Computed values

When the Hf-Sn compound HfSn₂ (No. 63) (+3% [001]/[010] shear strain) is calculated with DFT (PBEsol), the DOS near E_F (about ±0.2 eV) is 0.369 states/eV per atom, the strain energy E_s is 2.966 meV/atom and the τ is 1.402 GPa. When Mg₄La₄N₄SO₃ (No. 8) (ε_biax = +4.5% in the (001) plane, all other strains zero) is calculated with hybrid DFT (HSE06), the average nearest-neighbor distance ⟨d_NN⟩ is 2.200 Å, the minimum first-shell distance around O is 2.005 Å and the d_max from O to its first coordination shell is 2.400 Å. As measured, unstrained BaGa2B2O7 (Cmcm) has a volume of 12.36 Å³/atom (diffraction). When BaGa₂B₂O₇ (No. 63) (biaxially strained by -1.5% in the (001) plane) is calculated with DFT (PBEsol), the average volume per atom is 12.1 Å3/atom. When the Ba-La-Ir compound BaLa₂Ir (No. 166) (biaxially strained by +1% in the (0001) plane) is calculated with TM, the DOS near E_F (about ±0.2 eV) is 0.944 states/eV per atom, the strain energy E_s is 1.353 meV/atom and the half-trace of the in-plane stress tensor (compression negative) is 0.588 GPa. When lead silver zinc phosphide (Pb₃Ag₂Zn₂P₄) (No. 164) is calculated with hybrid DFT (HSE06), the DOS near E_F (about ±0.4 eV) is 0.106 states/eV per atom. We ran DFT (r2SCAN) on ordered In₀.₅Ga₀.₅As (No. 156) and found that its average volume per atom is 25.6 Å3/atom. When the Ti-Mn-Al compound TiMn₂Al (No. 123) is calculated with WC, the average volume per atom is 12.8 Å3/atom. Measurements on TiNi (P21/m) find a volume of 13.73 Å³/atom (diffraction). We ran PET-OMat-S (machine-learned potential) on TiNi (R-3m) (remark: doubtful: it relaxed to a cell whose proportions differ from the given one's by over 8%) and found that its average volume per atom is 13.8 Å3/atom. We ran hybrid DFT (HSE06) on Co3AuNi4 (Cm) and found that its calculated band gap is 0.00 eV. We ran DFT (r2SCAN) on Rb₂HCl (No. 123) and found that its bulk modulus K is 15 GPa. When the Nb-Au compound Nb₈Au (No. 139) is calculated with HSE12s, the average volume per atom is 17.7 Å3/atom. We ran rev-vdW-DF2 on hexagonal BN (+1.5% strain applied along the [11̄00] axis) and found that its strain energy E_s is 5.039 meV/atom and its axial stress under uniaxial loading (tensile positive) is 12.25 GPa. We ran DFT (PBEsol) on RuNiAl2 (P4/mmm) (remark: without LO-TO splitting) and found that its ω_max(Γ) is 392 cm^-1. We ran DFT (PBEsol) on ordered Al₀.₆₂₅Ga₀.₃₇₅P₀.₅As₀.₅ (No. 1) (-3% strain applied along the [100] axis) and found that its DOS near E_F (about ±0.4 eV) is 0.284 states/eV per atom, its strain energy E_s is 3.233 meV/atom and its axial stress under uniaxial loading (tensile positive) is -2.267 GPa. When the Co-Ni-In compound CoNi₂In₃ (No. 164) is calculated with hybrid DFT (HSE06), the calculated band gap is 0.00 eV. As measured, unstrained Ta3Au (A15, Pm-3n) has a band gap of 0 eV (a metal, no gap). When A15 Ta₃Au (+2.4% strain applied along the [110] axis) is calculated with hybrid DFT (HSE06), the calculated band gap is 0.00 eV.